Computed values

formula	symmetry	case	experimental value	method	remark	result
NiF5	C2/c	-	-	LDA	-	calculated bandgap energy 0.00 eV
cesium calcium cadmium iodide (Cs2CaCdI6)	-	slab model of the (10-10) surface, thickness ≈ 7 Å, Cl substituted for the outermost I	-	r2SCAN	-	conduction band minimum below the vacuum level 2.22 eV
BaTiF6	R-3m	(11-20) surface, 11.1 Å film	-	HISS+SOC	-	calculated minimum direct band gap 7.655 eV
alpha-lithium azide	-	(010) slab, slab thickness = 11.5 Å	-	HISS	-	conduction band minimum below the vacuum level 1.40 eV
CrHfCN	Cm, No. 8	neutral nitrogen monovacancy, 32-atom simulation cell, with respect to the elemental phases	-	MACE-MPA-0 (machine-learned potential)	-	E_f 1.82 eV
α-silver gallium oxide	-	substitutional tungsten on the gallium site, 1 out of 7	undoped AgGaO2 (R-3m): optical gap = 2.38 eV (optical onset)	HSE06	doubtful: the moment doesn't fit the electron count, so bands are partly filled on this k-mesh	calculated largest spacing between adjacent energy levels near the Fermi level 1.872 eV; calculated HOMO-LUMO gap 0.000 eV; M_tot per cell 2.748 μB; largest on-site spin moment 1.966 μB
intermetallic Pt3Pd2Zn4	P-3m1, No. 164	(11-20) slab, slab thickness = 6.4 Å	-	r²SCAN+D3(BJ)-ATM	-	work function φ 4.97 eV
dimanganese arsenide	-	slab model of the (110) surface, thickness ≈ 8 Å, Cu substituted for the outermost Mn	-	r2SCAN	doubtful	work function φ 4.11 eV
indium copper hafnium selenide (InCuHfSe3)	Cmcm, No. 63	substitutional zinc on the indium site, 1 out of 6	-	r2SCAN	doubtful	substitution energy E_sub 1.28 eV
magnesium molybdenum fluoride (MgMoF6)	P-31c, No. 163	substitutional vanadium on the molybdenum site, 1 out of 6	-	r²SCAN+rVV10	-	M_tot per cell 11 μB
cesium pentafluoroaluminate	P4/mmm, No. 123	-	-	PBEsol	-	electron effective mass m* 0.61 mₑ
AgBi2Se3Cl	P21/m, No. 11	(010) slab, slab thickness = 10.2 Å	-	HISS	-	calculated bandgap energy 1.96 eV
In3BN4	P63mc, No. 186	substitutional gallium on the boron site, doped with 16.7% gallium	-	HSE06	-	calculated largest spacing between adjacent energy levels near the Fermi level 1.208 eV; calculated HOMO-LUMO gap 1.208 eV
In2GaPSb2	I-4m2, No. 119	-	-	HSE06	-	calculated bandgap energy 0.35 eV
intermetallic TiAuAl	P-6m2, No. 187	(11-20) slab, slab thickness = 4.3 Å	-	rev-vdW-DF2	doubtful: it includes the strain energy of another functional's geometry	surface energy per unit area 1.72 J/m^2
BaSrPtZn	R3m	(11-20) surface, 6.7 Å film	-	LDA	-	electronic density of states near the Fermi level (within about 0.2 eV) 0.700 states/eV per atom
intermetallic FeCo2	C2/m, No. 12	(110) slab, slab thickness = 13.6 Å	-	EAM (force field)	-	surface energy per unit area 2.08 J/m^2
zirconium titanium iodide (ZrTiI4)	-	neutral zirconium monovacancy in a sheet, supercell size: 36 atoms	-	PBEsol	-	conduction band minimum below the vacuum level 3.98 eV
hafnium tantalum vanadium carbide (Hf2Ta3VC6)	C2/m, No. 12	(100) slab, slab thickness = 9.4 Å	-	HSE12s	-	calculated bandgap energy 0.00 eV
intermetallic Pt4AgZn5	P4/mmm, No. 123	neutral silver monovacancy, 40-atom simulation cell, with respect to the elemental phases	-	r2SCAN	-	E_f 0.54 eV
palladium phosphide (Pd2P)	Cmc21, No. 36	-	-	HSE06	doubtful: it includes the strain energy of another functional's geometry	formation energy from the elements -0.58 eV per atom
LaIrH6	R-3m	Hf substituting for La, 1 in 4	-	DSH	-	calculated largest spacing between adjacent energy levels near the Fermi level 1.890 eV; calculated HOMO-LUMO gap 0.000 eV
sodium lead lithium sulfide (Na7PbLi8S8)	Cm, No. 8	pair in the far arrangement	-	PET-OMat-S (machine-learned potential)	-	E(pair) − E(isolated defects) 0.706 eV
intermetallic Ti2VMo5	I4/mmm, No. 139	-	-	LDA	-	electronic density of states near the Fermi level (within about 0.4 eV) 1.037 states/eV per atom